formula, symmetry, case, measured, method, remark, result
LiCeSn₂, Cmcm, -, -, PBEsol+SOC, -, DOS near EF (about ±0.2 eV) 2.436 states/eV per atom; maximum local spin moment 0.778 Bohr magnetons; magnitude of the largest atomic orbital magnetic moment 0.884 Bohr magnetons
RbHg₂InTe₄, I222, "neutral vacant Rb site (VRb), 32 atoms/cell", -, GGA-PBEsol, "doubtful: the moment doesn't fit the electron count, so bands are partly filled on this k-mesh", net spin magnetisation per cell 0.741 Bohr magnetons; maximum local spin moment 0.044 Bohr magnetons
Sc₃Se₂S, Immm, "(001) face, 11.4 Å slab", -, LDA, -, electron work function 3.47 eV
Bi₃O₅, P-1, "Sn incorporated on the Bi sublattice (SnBi) (site 1 of 4), 1 out of 12", -, HSE06, -, calculated widest band gap in the vicinity of the Fermi level 1.031 eV; calculated energy gap between occupied and unoccupied states 0.996 eV; net spin magnetisation per cell 1 Bohr magnetons; maximum local spin moment 0.210 Bohr magnetons
MgNi₄P₂, R-3m, "(11-20) face, 9.4 Å slab", -, r2SCAN+rVV10, -, electron work function 4.77 eV
Sc₂Te₃, C2/m, -, "Sc2Te3 (Fddd): volume = 29.41 Å³/atom (298 K, diffraction)", HSE06, -, atomic volume 30.0 Å³/atom
In₃Ga₄P₅As₂, Cm, "neutral F interstitial defect (Fᵢ), 42-atom cell, μi = μi(pure element)", -, HSE06, doubtful: it includes the strain energy of another functional's geometry, formation energy -1.05 eV
RuIn₂, P4/mmm, "Mg incorporated on the In sublattice (MgIn), 1 out of 16", -, r²SCAN, -, substitution energy -0.05 eV
Ca₄IrO₆, R-3c, -, "ordered moment = 0.42 μB (for Ir, 4 K, neutron powder diffraction)", optB86b-vdW+U, -, maximum local spin moment 0.573 Bohr magnetons
SrYAgSe₃, P2₁/m, "(001) face, 8.9 Å slab", -, HSE06, -, calculated direct band gap 2.357 eV
Mg₃Pt₇, C2/m, "(100) face, 6.9 Å slab", -, r2SCAN+D3(BJ), -, electron work function 4.10 eV
Cs2NaBiCl6, Fm-3m, "S substituting for Cl, 1 in 18", -, r2SCAN+D4, -, net spin magnetisation per cell 1 Bohr magnetons; maximum local spin moment 0.739 Bohr magnetons
UIrSn, P-62m, -, -, HSE12s, -, DOS near EF (about ±0.2 eV) 0.225 states/eV per atom; spin polarization around the Fermi energy 24.65 %; maximum local spin moment 1.986 Bohr magnetons
YbNi₂P₂, Fmmm, -, -, HSE06, -, DOS near EF (about ±0.4 eV) 0.339 states/eV per atom
Sr₂IrAuIn₄, Amm2, -, -, PET-OMat-S (machine-learned potential), -, Hill-averaged shear modulus GH 22.36 GPa; VRH-averaged elastic modulus E 58.38 GPa; isotropic Poisson ratio (VRH) 0.305; polycrystalline longitudinal sound velocity 3.099 km/s; polycrystalline transverse sound velocity 1.641 km/s; θD from elastic constants 185.3 K
Cs₂PuO₂Cl₄, C2/m, "(001) face, 5.9 Å slab", -, r²SCAN, doubtful: it includes the strain energy of another functional's geometry, surface energy 0.02 J/m2
SrCaPtAu, F-43m, "(110) face, 5.1 Å slab", -, r2SCAN+rVV10, doubtful: it includes the strain energy of another functional's geometry, surface energy 0.71 J/m2
Sc₃AuGa₂, P4/mmm, "(110) face, 4.8 Å slab", -, SOGGA, doubtful, DOS near EF (about ±0.2 eV) 1.153 states/eV per atom
Pt3Cu, R-3m, "(11-20) surface, 4.1 Å film", -, AM05, -, DOS near EF (about ±0.2 eV) 2.006 states/eV per atom
Rb2LiCrI6, P-3m1, "(10-10) surface, 6.8 Å film", -, HISS, -, E_vac − E_CBM 3.84 eV
Pt₂Sn₃, R-3c, "(11-20) face, 10.2 Å slab", -, r²SCAN, -, DOS near EF (about ±0.2 eV) 0.460 states/eV per atom
TlCuMnSe₂, I-4m2, "Bi incorporated on the Mn sublattice (BiMn), 1 out of 5", -, LDA, not the ground state, net spin magnetisation per cell 19 Bohr magnetons; maximum local spin moment 4.142 Bohr magnetons
CsNaHgTe₂, I-4m2, "(100) face, 9.5 Å slab", -, MGGAC, -, E_vac − E_CBM 3.17 eV
Se₂F, P1, "Cl incorporated on the Se sublattice (ClSe) (site 4 of 4), 4.17% Cl-doped", -, HSE06+D3(BJ), -, calculated widest band gap in the vicinity of the Fermi level 1.001 eV; calculated energy gap between occupied and unoccupied states 0.891 eV; net spin magnetisation per cell 1 Bohr magnetons; maximum local spin moment 0.427 Bohr magnetons